DFT results

Formula	Space group	Case	Theory	Remark	Result	measured
trigonal In8TeS3Se4	P3m1	uniaxial strain ε = +2% along [1-100]	PBE+D3	doubtful: the gap is so narrow that the bands may be crossed or inverted	calculated energy band gap 0.0 eV	-
tetragonal Fe4Co	I4/mmm	-	r²SCAN+rVV10	-	electronic DOS in a window of about ±0.2 eV centered on the Fermi energy 0.385 states/eV per atom; spin polarization near the Fermi level -39.14 %; maximum local spin moment 2.776 μ_B	-
Zr3Si5C8	P3m1	+1% uniaxial strain along [0001]	RPBE	-	average electron effective mass 0.86 m_e	-
trigonal InAlN2	P3m1	(0001) biaxial strain, ε = -2%	GGA-PBE	-	perpendicular strain ε⊥ along the (0001) normal 1.066 %	-
Mn3Sn	P63/mmc	spins alternating (0001) planes	GGA-PBEsol	-	lattice parameter along the a axis 5.370 angstrom; unit cell dimension c 4.284 angstrom; density 8.800 g/cm3; mean nearest-neighbour distance 2.524 angstrom	-
trigonal W2Mo2S5Se3	P3m1	(0001) biaxial strain, ε = +3.6%	rVV10	-	lowest zone-center optical phonon frequency (negative if imaginary) 15.83 1/cm	-
ZnPbO2	P4mm	+1.6% uniaxial strain along [110], other dimensions held	vdW-DF-cx	doubtful: it relaxed to a cell whose proportions differ from the given one's by over 8%	energy relative to the unstrained structure 2.810 meV atom⁻¹; uniaxial stress (tension positive) 3.657 GPa	-
orthorhombic ZnGeN2	Pna21	(001) biaxial strain, ε = -1.5%	GGA-PBEsol	-	lattice parameter along the a axis 5.377 angstrom; lattice parameter b 6.324 angstrom; unit cell dimension c 5.239 angstrom; density 6.191 g/cm3; mean nearest-neighbour distance 1.892 angstrom; minimum distance from Zn to its nearest neighbors 1.995 angstrom	ZnGeN2 (Pna21): a = 5.467, b = 6.446, c = 5.191 Å (powder XRD, on the paper's own axes)
rhombohedral CrNbCN	R3m	-	SCAN	-	E_f -0.7 eV atom⁻¹	-
MnPtGa2	Fm-3m	on the lattice of MnCoGa2	GGA-PBEsol	-	magnetization M 0.0 Bohr magnetons per atom	-
rhombohedral Zn7S4Se3	R3m	-	PBEsol+D3(BJ)	-	E_f -0.7 eV atom⁻¹	-
orthorhombic MgZn3F8	Immm	-	GGA-PBE	doubtful	directionally averaged hole effective mass (harmonic mean) 1.988 m_e	-
orthorhombic TiVO4	Cmmm	(001) biaxial strain, ε = +1%	MACE-MPA-0 (machine-learned potential)	-	energy relative to the unstrained structure 1.471 meV atom⁻¹; avg. in-plane stress (+ = tension) 2.225 GPa	-
Cd2HgTe3	P3m1	-	GGA-PBEsol	-	B0 42 GPa	-
tetragonal ScBa2NbO6	P4/mmm	-	TPSS	doubtful: it includes the strain energy of another functional's geometry	E_f -3.2 eV atom⁻¹	-
orthorhombic HfSn3O8	C222	-2.25% (001) biaxial strain, out-of-plane dimension fixed	r²SCAN	-	calculated energy band gap 3.6 eV	-